Computed values

[PBE+U] Fe4O5 [Cmcm] (remark: in its own antiferromagnetic order): magnetic moment = 0.0 μB/atom
[PBEsol] tricesium arsenide [P6₃cm, #185]: volume = 45 Å³/atom [lab value: volume = 46.77 Å³/atom (293 K, diffraction)]
[vdW-DF3-opt2] β-uranic oxide: volume = 15 Å³/atom [lab value: UO3 (Pm-3m): volume = 18.06 Å³/atom (diffraction)]
[RPBE] A-type lanthanum sesquioxide: formation energy = -3.2 eV/atom [lab value: formation enthalpy = -1794.2 kJ/mol (hexagonal)]
[PBE0] tetragonal Na3PS4 [P-421c]: volume = 22 Å³/atom [lab value: volume = 21.44 Å³/atom (300 K, diffraction)]
[optB86b-vdW] barium zinc fluoride [Cmc2₁, #36]: isotropic shear modulus = 25.1 GPa, isotropic Young's modulus = 65.9 GPa, isotropic Poisson's ratio = 0.314, elastic constant C11 = 132 GPa, elastic constant C12 = 44.7 GPa, elastic constant C13 = 63.5 GPa
[r²SCANh] B20 cobalt monosilicide: lattice constant a = 4.360 Å [lab value: a = 4.447 Å (FeSi type (B20), X-ray diffraction)]
[r2SCAN] thallous selenate [Pnma, #62]: formation energy = -0.9 eV/atom [lab value: formation enthalpy = -635.8 kJ/mol (298.15 K, solubility measurements)]
[r2SCAN] B19 PdTi [Pmma, #51] (remark: in its own antiferromagnetic order): magnetic moment = 0.0 μB/atom
[RPBE] Pt [Fm-3m]: longitudinal speed of sound = 3.79 km/s, transverse speed of sound = 1.52 km/s, Debye temperature = 204 K [lab value: longitudinal speed of sound = 3.96 km/s (298 K), transverse speed of sound = 1.67 km/s (polycrystal, 293 K), Debye temperature = 225 K]
[PBEsol+U] cubic perovskite rubidium cobalt trifluoride, on the r2SCAN structure (remark: on the structure from r²SCAN, of the electrons alone, at long wavelengths): refractive index = 1.64, birefringence = 0.000 [lab value: refractive index = 1.504 (powder, at 589 nm, grain immersion)]
[HSE06] iridarsenite (iridium diarsenide): volume = 17 Å³/atom [lab value: volume = 17.34 Å³/atom (diffraction)]
[r²SCAN+rVV10] potassium tetrahydridoborate [P4₂/nmc, #137]: cohesive energy = 3.22 eV per atom
[MS2] antifluorite K2O [Fm-3m]: volume = 22 Å³/atom [lab value: volume = 22.22 Å³/atom (diffraction)]
[vdW-DF-cx] CsCdAuS2 [Cmme]: formation energy = -0.8 eV/atom
[PBEsol] cubic barium difluoride: lattice constant a = 6.137 Å [lab value: a = 6.2 Å (cF12)]
[r2SCAN] triclinic zinc molybdenum oxide: static dielectric constant = 9 [lab value: static permittivity = 8.67 (ceramic, microwave frequency)]
[PBE0] zinc blende boron monophosphide [F4̄3m, #216]: volume = 12 Å³/atom [lab value: volume = 11.77 Å³/atom (diffraction)]
[B3LYP] Ca12Al14O33 [I-4]: formation energy = -3.4 eV/atom [lab value: Ca12Al14O33 (I-43d): formation enthalpy = -19414 kJ/mol (298 K)]
[RPBE] GaZr₂ [I4/mcm, #140]: lattice constant a = 6.769 Å, lattice constant c = 5.490 Å [lab value: a = 6.712, c = 5.443 Å (CuAl2 type)]
[optB86b-vdW] La2Ti2O7 [P21]: lattice constant a = 7.788 Å, lattice constant b = 5.549 Å, lattice constant c = 13.038 Å, cell angle β = 98.62 degrees [lab value: a = 7.81, b = 5.55, c = 13.02 Å (X-ray diffraction, on the paper's own axes)]
[G0W0 from HSE06] sodium indate [R3̄m, #166], on the r2SCAN structure: theoretical band gap = 4.7 eV [lab value: optical gap = 3.85 eV (from a Tauc plot, at an unstated temperature, by diffuse reflectance, on a powder)]
[r²SCAN+rVV10] portlandite calcium dihydroxide: cohesive energy = 4.57 eV per atom [lab value: cohesive energy = 2097.9 kJ/mol (298.15 K, enthalpy of atomisation at 298 K)]
[PBE+D3] silicon(IV) iodide [Pa3̄, #205]: volume = 41 Å³/atom [lab value: volume = 42.98 Å³/atom (diffraction)]
[r²SCAN+rVV10] Nb₂Cs₃AsSe₁₁ [Cc, #9]: formation energy = -0.9 eV/atom
[r²SCANh] Cs₅P₅Se₁₂ [P4̄, #81]: theoretical least direct gap = 2.55 eV [lab value: optical gap = 2.17 eV (approximate, absorption edge)]
[LAK] GaTi₂ [P6₃/mmc, #194]: formation energy = -0.4 eV/atom [lab value: formation enthalpy = -117 kJ/mol (powder, 298 K, direct synthesis calorimetry)]
[HSE06] chalcopyrite lithium gallium ditelluride: theoretical least direct gap = 2.55 eV [lab value: band gap = 2.41 eV (chalcopyrite, single crystal, 298 K)]
[LAK] B2 CoTi [Pm3̄m, #221]: volume = 14 Å³/atom
[r²SCAN+rVV10 with independent particles and HSE06's gap, where absorption reaches 1 per μm] demicheleite-(Cl) (BiSCl) [Pnma], on the r2SCAN+rVV10 structure (remark: by direct transitions alone, 0.40 eV above the indirect gap): theoretical optical gap = 2.95 eV [lab value: band gap = 1.89 eV (SbSI type)]
[HSE06] Cs3Sb2I9 [P-3m1], on the r2SCAN+rVV10 structure: theoretical band gap = 1.8 eV [lab value: band gap = 2.05 eV (layered perovskite)]
[r²SCAN+rVV10] B2 AgMg: bulk modulus = 74 GPa [lab value: bulk modulus = 67.6 GPa (beta', single crystal, 150 K, from single-crystal elastic constants)]